Simulation summary

According to PBE, tetragonal yttrium gallium oxide YGaO3 (space group I4/mcm, No. 140) has a V/N of 11 A^3/atom. At the Stillinger-Weber (force field) level, trigonal ordered ZnSe0.5Te0.5 (space group P3m1, No. 156) shows a V/N of 26 A^3/atom. When NaI (Fm-3m) is measured, the volume is 33.90 Å³/atom (diffraction). According to PBE, NaI (space group F-43m) has a V/N of 46 A^3/atom. According to PBEsol, cubic cesium rubidium platinum chloride CsRbPtCl6 (space group F-43m, No. 216) has a V/N of 28 A^3/atom. At the PET-OMat-S (machine-learned potential) level, monoclinic ordered PtGe0.5Si0.5 (space group P2_1/m, No. 11) shows a V/N of 16 A^3/atom. According to PBEsol, monoclinic Fe2RuCo3Ni6 intermetallic (space group Cm, No. 8) has a V/N of 11 A^3/atom. At the PET-MAD-S 1.6 (machine-learned potential) level, hexagonal Y4As2Se3 (space group P-6m2, No. 187) shows a V/N of 28 A^3/atom. According to PET-MAD-S 1.6 (machine-learned potential), monoclinic Nb5Se2S2 (space group C2/m, No. 12) has a V/N of 18 A^3/atom. According to r2SCAN, orthorhombic ordered Ba0.5Sr0.5HfO3 (space group Cmmm, No. 65) has a V/N of 14 A^3/atom. According to PET-OMat-S (machine-learned potential), orthorhombic platinum nickel silicide Pt5NiSi3 (space group Amm2, No. 38) has a V/N of 14 A^3/atom. According to PBEsol, tetragonal Ni2LaB2C (space group I4/mmm, No. 139) has a V/N of 11 A^3/atom. At the PBEsol level, orthorhombic vanadium iron cobalt nitride VFeCo2N (space group Pmmm, No. 47) shows a V/N of 10 A^3/atom. Experiment gives Sr2H3NO6 (P-62m) a volume of 11.20 Å³/atom (293 K, diffraction). At the PBE level, hexagonal Sr2H3NO6 (space group P-62m, No. 189) shows a V/N of 12 A^3/atom. At the PBE level, cubic PdSeS (space group P2_13, No. 198) shows a V/N of 19 A^3/atom. According to SevenNet-0 (machine-learned potential), orthorhombic Ti4FeCo5Ga2 intermetallic (space group Amm2, No. 38) has a V/N of 13 A^3/atom. According to revPBE, IrCo3 (space group P-6m2) has a V/N of 12 A^3/atom.